Compound & Symmetry & System & Method & Remark & Result & observed \\
\hline
Co$_{3}$Fe$_{5}$B$_{8}$ & Pm, no. 6 & neutral B-site vacancy (site 6 of 8), 32 atoms per supercell & r2SCAN meta-GGA & - & electronic density of states near the Fermi level (within about 0.4 eV) 0.545 states/eV per atom; spin polarization P close to the Fermi level -33.31 %; total magnetization of the cell 17.43 Bohr magnetons; maximum spin magnetic moment on a single atom 2.183 Bohr magnetons & - \\
BaPdAlSi2 & I-4m2 & (100) surface, 6.4 Å film & DFT-LDA & - & vacuum work function 3.47 eV & - \\
B$_{3}$Si & C2/m, no. 12 & - & DD-RSH-CAM & - & theoretical largest energy gap near the Fermi level 2.146 eV; theoretical occupied-unoccupied gap 2.146 eV & B3Si (Imma): band gap 2.0 eV (diffuse reflectance) \\
Cu$_{4}$Pt$_{3}$ & I4/mmm, no. 139 & - & r2SCAN meta-GGA & - & electronic density of states near the Fermi level (within about 0.2 eV) 0.547 states/eV per atom & - \\
Cs2CaZn2SeS3 & Cm & - & HSE06 hybrid DFT & - & formation enthalpy -1.38 eV/atom & - \\
Fe$_{4}$ZrP$_{2}$ & P4$_{2}$/mnm, no. 136 & As substituting for P, sublattice concentration 1/8 & MGGAC & - & electronic density of states near the Fermi level (within about 0.4 eV) 0.611 states/eV per atom; spin polarization P close to the Fermi level -32.06 %; total magnetization of the cell 35.57 Bohr magnetons; maximum spin magnetic moment on a single atom 2.353 Bohr magnetons & - \\
Zn$_{2}$RbBO$_{3}$Br$_{2}$ & R32, no. 155 & Se substituting for Br, sublattice concentration 1/8 & DFT-LDA & doubtful: it includes the strain energy of another functional's geometry & ΔE$_{sub}$ 3.14 eV & - \\
MgSc2B6 & P6/mmm & (10-10) surface, 4.7 Å film & HSEsol & doubtful: it includes the strain energy of another functional's geometry & surface energy σ 3.48 J/m^2 & - \\
SnRu & Pm$\bar{3}$m, no. 221 & - & HSE06 hybrid DFT & - & theoretical band gap 0.00 eV & - \\
TaSr$_{2}$RbO$_{5}$ & Immm, no. 71 & (010) facet, thickness t = 9.4 Å & HSE06 hybrid DFT & - & ionisation energy 5.70 eV & - \\
Ni$_{2}$Mn$_{3}$Cr & Amm2, no. 38 & - & r2SCAN meta-GGA & doubtful: it includes the strain energy of another functional's geometry & E$_{mix}$ (ref. CrNi$_{5}$ and CrMn$_{5}$, both Amm2) 3.454 meV/atom & - \\
In$_{2}$Zn$_{2}$Mg$_{2}$Sr & R$\bar{3}$m, no. 166 & - & PET-MAD-S 1.6 (machine-learned potential) & - & isotropic shear modulus μ (Hill approximation) 35.07 GPa; Hill Young's modulus E$_{H}$ 83.41 GPa; C$_{11}$ 107.9 GPa; C$_{12}$ 27.51 GPa; C$_{13}$ 15.52 GPa; C$_{33}$ 77.40 GPa & - \\
CuAu$_{3}$Mg$_{4}$ & R$\bar{3}$m, no. 166 & neutral Au-site vacancy (8-fold site), 32 atoms per supercell & DFT (PBEsol) & - & electronic density of states near the Fermi level (within about 0.4 eV) 0.289 states/eV per atom & - \\
Pd$_{2}$Pt$_{5}$Fe$_{5}$ & C2/m, no. 12 & (100) facet, thickness t = 6.0 Å & MS1 & doubtful: it includes the strain energy of another functional's geometry & surface energy σ 2.38 J/m^2 & - \\
Mo4SSeTe6 & P1 & Sc substituting for Mo (site 2 of 4), 1 in 16 & r²SCAN+rVV10 & - & a 3.496 Å; unit-cell parameter b 6.058 Å; lattice parameter c 14.18 Å; mean dopant–neighbour distance over the 6 closest atoms 2.741 Å; ΔV$_{atom}$/V$_{atom}$ 1.262 % & - \\
B2 FeCo & - & Au substituting for Fe, sublattice concentration 1/16 & DFT (PBEsol) & - & ΔE$_{sub}$ 0.74 eV & - \\
Ag2HgSiSe4 & I-42m & (100) surface, 11.7 Å film & r2SCAN meta-GGA & - & CBM depth below vacuum 4.95 eV & - \\
Mg$_{2}$SrAs$_{2}$ & P$\bar{3}$m1, no. 164 & (10$\bar{1}$1) facet, thickness t = 6.8 Å & BEEF-vdW & - & surface energy σ 0.54 J/m^2 & - \\
Pd2AuBi4 & R-3m & (10-11) surface, 11.8 Å film & HISS & - & vacuum work function 4.30 eV & - \\
In4AlN5 & I-4m2 & (100) surface, 3.4 Å film & MACE-MPA-0 (machine-learned potential) & doubtful: the cells may differ in a second way, such as a distortion that only some of them made, so their differences needn't come from the stated change & surface energy σ 0.79 J/m^2 & - \\
GaAcF$_{6}$ & R$\bar{3}$m, no. 166 & - & GAM & - & electron effective mass 0.48 m0 & - \\
ZnCrZr$_{2}$ & P4/mmm, no. 123 & - & r2SCAN meta-GGA & - & electronic density of states near the Fermi level (within about 0.4 eV) 1.089 states/eV per atom & - \\
Sc3Pd12Sb & P4/mmm & neutral Sc-on-Pd antisite (site 4 of 5), 32-atom cell, from the pure elements & r2SCAN meta-GGA & - & defect formation enthalpy ΔH$_{f}$ -0.08 eV & - \\
Ir$_{2}$SrGe$_{2}$ & I4/mmm, no. 139 & Pt substituting for Ir, sublattice concentration 1/10 & r2SCAN meta-GGA & - & a 4.191 Å; lattice parameter c 10.87 Å; mean dopant–neighbour distance over the 4 closest atoms 2.512 Å; ΔV$_{atom}$/V$_{atom}$ 0.242 % & - \\